{"formula": "β1-NiZn", "xc": "DFT-r2SCAN", "atomic volume [Å³ per atom]": 11.6, "measured": "volume = 12.19 Å³/atom (diffraction)"}
{"formula": "molybdenum cobalt silicide MoCoSi", "sg": "F-43m", "xc": "SevenNet-0 (machine-learned potential)", "atomic volume [Å³ per atom]": 14.1}
{"formula": "cobalt nickel boride CoNiB2", "sg": "Pmc2_1", "xc": "DFT-PBE", "atomic volume [Å³ per atom]": 7.9}
{"formula": "KO4Br", "sg": "I4_1/a", "xc": "DFT-PBEsol", "atomic volume [Å³ per atom]": 16.6, "measured": "KO4Br (Pnma): volume = 16.50 Å³/atom (diffraction)"}
{"formula": "niobium carbide NbC", "sg": "F-43m", "xc": "PET-OMat-S (machine-learned potential)", "atomic volume [Å³ per atom]": 14.4, "measured": "NbC (Fm-3m): volume = 11.16 Å³/atom (diffraction)"}
{"formula": "K2Pb2Si2O7", "sg": "P-3", "xc": "MACE-MPA-0 (machine-learned potential)", "atomic volume [Å³ per atom]": 17.4}
{"formula": "intermetallic Mg2CdPr", "sg": "Fm-3m", "xc": "MACE-MPA-0 (machine-learned potential)", "atomic volume [Å³ per atom]": 24.1}
{"formula": "wurtzite SiC", "xc": "DFT (LDA)", "atomic volume [Å³ per atom]": 10.2, "measured": "volume = 10.34 Å³/atom (diffraction)"}
{"formula": "PbCdSSe", "sg": "R3m", "xc": "DFT-PBEsol", "atomic volume [Å³ per atom]": 27.7}
{"formula": "Li2H2SO5", "sg": "P21", "xc": "PBE+D3", "atomic volume [Å³ per atom]": 10.1, "measured": "volume = 10.33 Å³/atom (diffraction)"}
{"formula": "ordered Ge0.5Si0.5O2", "sg": "Pmmm", "xc": "rigid-ion Morse (force field)", "atomic volume [Å³ per atom]": 8.9}
{"formula": "cesium palladium bismuth arsenide Cs2PdBiAs", "sg": "Amm2", "xc": "DFT (LDA)", "atomic volume [Å³ per atom]": 34.3}
{"formula": "Mg5CdSe4S2", "sg": "Cm", "xc": "DFT-r2SCAN", "atomic volume [Å³ per atom]": 25.4}
{"formula": "ordered Sc0.5Ga0.5N", "sg": "Pmn2_1", "xc": "PET-OMAD-S+D3(BJ) (machine-learned potential)", "atomic volume [Å³ per atom]": 12.3}
{"formula": "HInO2", "sg": "Pmn2_1", "xc": "MACE-MPA-0 (machine-learned potential)", "atomic volume [Å³ per atom]": 10.4, "measured": "volume = 9.80 Å³/atom (diffraction)"}
{"formula": "intermetallic VZn3", "sg": "Pm-3m", "xc": "AM05", "atomic volume [Å³ per atom]": 13.1, "measured": "volume = 14.24 Å³/atom (diffraction)"}
{"formula": "Ga2Al2AsP3", "sg": "Fmm2", "xc": "GFN1-xTB (tight binding)", "atomic volume [Å³ per atom]": 22.0}
{"formula": "clinocervantite (SbO2)", "xc": "PET-OMAD-S (machine-learned potential)", "atomic volume [Å³ per atom]": 12.8, "measured": "volume = 12.66 Å³/atom (diffraction)"}
{"formula": "Sn", "sg": "Fm-3m", "xc": "DFT-PBEsol", "atomic volume [Å³ per atom]": 26.4, "measured": "Sn (I41/amd): volume = 27.06 Å³/atom (298 K, diffraction)"}
{"formula": "TiGeSi", "sg": "Fdd2", "xc": "DFT-PBEsol", "atomic volume [Å³ per atom]": 14.6}
{"formula": "ordered Si0.125Ge0.875", "sg": "Cm", "xc": "GFN1-xTB (tight binding)", "atomic volume [Å³ per atom]": 24.0}
{"formula": "Mg2SnSiN4", "sg": "I-4", "xc": "MACE-MPA-0 (machine-learned potential)", "atomic volume [Å³ per atom]": 12.6}
{"formula": "magnesium telluride MgTe", "sg": "P6_422", "xc": "PET-OMAD-S (machine-learned potential)", "atomic volume [Å³ per atom]": 29.3, "measured": "MgTe (P63mc): volume = 33.00 Å³/atom (diffraction)"}
{"formula": "Sc2PCl3", "sg": "P4/mmm", "xc": "PET-MAD-S 1.6 (machine-learned potential)", "atomic volume [Å³ per atom]": 22.9}